monoclinic Ni2PtCoSi4 [No. 6] by DFT (PBE) → V/N 12.9 A^3/atom
orthorhombic TlCl [No. 63] by LDA+SOC → V/N 27.0 A^3/atom; vs measured: TlCl (Pm-3m): volume 29.68 Å³/atom (diffraction)
FeSb2 [Pnnm] by DFT (PBEsol) → V/N 19.3 A^3/atom; vs measured: volume 20.32 Å³/atom (diffraction)
orthorhombic NbVO4 [No. 65], ε_biax = +1% in the (010) plane by PET-OMat-S (machine-learned potential) → V/N 11.8 A^3/atom
monoclinic NiRuSi2 [No. 4], -2% uniaxial deformation along [010] by DFT (r2SCAN) → V/N 11.9 A^3/atom
rock-salt HfC by DFT (PBEsol) → V/N 12.2 A^3/atom
monoclinic Sc4N3F3 [No. 5], -1% uniaxial deformation along [100] by DFT (PBEsol) → V/N 12.7 A^3/atom
rhombohedral Bi6PbS10 [No. 166] by PET-OMat-S+D3(BJ) (machine-learned potential) → V/N 25.6 A^3/atom
Zr3GeO8 [Pmm2] by rigid-ion Morse (force field) (remark: doubtful: it relaxed to a cell whose proportions differ from the given one's by over 8%) → V/N 11.2 A^3/atom; vs measured: Zr3GeO8 (I-42m): volume 10.91 Å³/atom (diffraction)
trigonal AlGa2N3 [No. 156], ε_biax = +1.2% in the (10-10) plane by PET-OMAD-S (machine-learned potential) → V/N 11.3 A^3/atom
tetragonal Cu2YLaSb4 [No. 99], +1.2% uniaxial deformation along [100] by DFT (PBEsol) → V/N 23.1 A^3/atom
orthorhombic Ti2ZrBa3O9 [No. 25], -1.6% uniaxial deformation along [010] by rigid-ion Morse (force field) (remark: doubtful) → V/N 13.4 A^3/atom
hexagonal diamond Si [No. 194] by MACE-MPA-0 (machine-learned potential) → V/N 20.6 A^3/atom; vs measured: Si (Fd-3m): volume 20.02 Å³/atom (diffraction)
orthorhombic SnSiO4 [No. 65], ε_biax = -1% in the (001) plane by PW91 → V/N 10.1 A^3/atom
body-centered cubic Ag3PO4 by MACE-MPA-0 (machine-learned potential) → V/N 14.4 A^3/atom; vs measured: volume 13.68 Å³/atom (diffraction)
GaAlAsSb [R3m] by optB86b-vdW → V/N 26.5 A^3/atom
hexagonal TaP [No. 187] by PET-MAD-S 1.6 (machine-learned potential) → V/N 15.7 A^3/atom
orthorhombic CoHo2GeSi3 [No. 63] by DFT (PBE) → V/N 18.6 A^3/atom
SnSi3O8 [P3m1] by DFT (PBEsol) → V/N 19.5 A^3/atom
BiSbTe3 [Cm] by PBE+D3 → V/N 33.9 A^3/atom
cubic NaS [No. 221] by PET-MAD-S 1.6 (machine-learned potential) → V/N 19.0 A^3/atom; vs measured: NaS (R-3m): volume 26.23 Å³/atom (diffraction)
cubic SnCuNi2 [No. 216] by WC → V/N 12.9 A^3/atom; vs measured: SnCuNi2 (Fm-3m): volume 13.05 Å³/atom (diffraction)
trigonal NbTi2N3 [No. 164], +1.5% uniaxial deformation along [0001] by PET-OMat-S (machine-learned potential) → V/N 10.1 A^3/atom
tetragonal Al5As4Sb [No. 119], ε_biax = -1% in the (001) plane by GFN1-xTB (tight binding) → V/N 22.2 A^3/atom
rhombohedral TiMnO3 [No. 161] by rigid-ion Morse (force field) → V/N 10.8 A^3/atom; vs measured: TiMnO3 (R-3): volume 10.89 Å³/atom (diffraction)
rhombohedral Al2RuB6 [No. 166], 42% unlike-species pairs, R-3m ordering by DFT (r2SCAN) → V/N 8.4 A^3/atom
trigonal Se [No. 152], at 1.5 gigapascals by PBE+D4 → V/N 23.2 A^3/atom; vs measured: Se (P3121) at ambient pressure: volume 26.10 Å³/atom (diffraction)
orthorhombic SiGe [No. 44] by DFT (LDA) → V/N 20.6 A^3/atom
monoclinic Ta2ScLaSe8 [No. 8] by DFT (r2SCAN) → V/N 28.1 A^3/atom
Co3Pt2Ni3 [P-4m2], -0.8% biaxial strain in the (001) plane by EAM (force field) → V/N 11.6 A^3/atom
hexagonal ScTlS2 [No. 194] by RPBE → V/N 24.6 A^3/atom
trigonal Bi2Mg2Sr [No. 164] by DFT (PBEsol) → V/N 31.3 A^3/atom